Simulation summary

1. SnPbTe2 (P4/mmm): hybrid DFT (HSE06) calculated Eg^dir 0.311 eV
2. SnSi7Ge8 (P1), P substituting for Ge (site 8 of 8), 1 in 16: DFT (PBE) (remark: doubtful) substitution energy E_sub 0.28 eV
3. MnCuAl4 (I422), neutral Mn-on-Al antisite, 24-atom cell: DFT (PBE) average outward displacement of the defect's nearest neighbors -0.025 Å, maximum host-atom displacement Δr_max 0.096 Å
4. alpha-HfNBr, neutral N-on-Br antisite (N(Br)), 24-atom host supercell: hybrid DFT (HSE06) calculated electronic gap between occupied and empty levels 1.617 eV, net spin magnetisation per cell 2 Bohr magnetons, maximum atom-resolved spin moment 1.147 Bohr magnetons
5. ZnMgO2 (P-6m2), O-site N (N(O)) (next to 3 Mg and 2 Zn), 25% N-doped: DFT (PBEsol) (remark: doubtful: the moment doesn't fit the electron count, so bands are partly filled on this k-mesh) net spin magnetisation per cell 0.885 Bohr magnetons, maximum atom-resolved spin moment 0.374 Bohr magnetons
6. ZnK4AsP (R3m): PET-OMat-S (machine-learned potential) ΔEf -0.44 eV per atom
7. CoIr (P4/mmm): DFT (PBEsol) net magnetic moment μ 0.48 μ_B/atom
8. MoWTe4 (C2/m), 2D sheet, thickness 1 layer: optB88-vdW ionization potential (IP) 4.87 eV
9. L12 Ag3Mg(111) surface (Pm-3m), thickness t = 4.7 Å: DFT (r2SCAN) density of electronic states g(E) within roughly 0.2 eV on either side of the Fermi level 0.333 states/eV per atom
10. Mo3TiN4 (P6_3/mmc), neutral Mo-on-Ti antisite (Mo(Ti)), 32-atom supercell, referenced to the pure elements: DFT (PBE) E_form 2.24 eV
11. orthorhombic SnCd2O4: MACE-MPA-0 (machine-learned potential) cell volume per atom 13.2 Å³/atom [experiment: volume 12.51 Å³/atom (diffraction)]
12. Cu2Co, slab model of the (0001) surface, ≈13-Å-thick layer, film plane {111} in the underlying cubic frame, outermost Cu exchanged for Au: DFT (PBE) net magnetic moment μ 0.57 μ_B/atom
13. ZrHfO4 (Pc): DFT (PBEsol) lattice parameter along the a axis 5.035 Å, cell parameter along the b axis 5.239 Å, unit-cell edge length c 5.056 Å, mass per unit volume 8.310 g/cc, nearest-neighbor distance averaged over all atoms 2.064 Å, cell angle beta (conventional cell) 90.27 °
14. Cs3TeF (Pm-3m): DFT (PBE) lattice parameter along the a axis 5.917 Å
15. Pb4TeSSe2(100) surface (I4/mmm), thickness t = 12.3 Å: r²SCAN+rVV10 (remark: doubtful: it includes the strain energy of another functional's geometry) surface energy per unit area 0.32 J m-2
16. Al4GeO8(001) surface (C2/m), thickness t = 15.1 Å: DFT (PBE) calculated band-gap energy 2.05 eV